formula; space group; case; method; theoretical band gap Eg [eV]; experimental value
Ag₃CuCl₂Br₂; R3̄m; pressure: 4 GPa; PBE0; 2.5; -
YNbO₄; P4̄m2; -; GW (G0W0@PBE); 2.9; YNbO4 (C2/c): band gap 4.4 eV (transmittance)